DFT results

LAK gives trigonal NaSr13Ca27AlP28 in P3, #143 (no spin) a calculated electronic band gap of 2.25 eV.
r2SCAN+U predicts that triclinic Gd7Cu16ZnO32 in P1, #1 has a formation energy from the elements of -1.75 eV/atom.
DFT-HSE06 predicts that Ce3N4 in I-43d has a calculated electronic band gap of 2.42 eV.
r2SCAN+rVV10 gives cubic CsHgCl3 in Pm-3m a volume per atom of 29.5 Å3/atom. As measured, CsHgCl3 (Pm-3m) has a volume of 32.20 Å³/atom (diffraction).
optB86b-vdW gives Ga4Te3S in R3m a volume per atom of 28.5 Å3/atom.
DFT-r2SCAN gives monoclinic Sr2Bi3FeO12 in C2/m, #12 a bulk modulus K of 88 GPa.
DFT-r2SCAN predicts that KAuTe in P63/mmc has a volume per atom of 31.3 Å3/atom. Measurements on KAuTe (P63/mmc) find a volume of 30.36 Å³/atom (diffraction).
r2SCAN+rVV10 predicts that the (110) surface of KAlTe2 in I-42d has an ionization energy of 5.20 eV.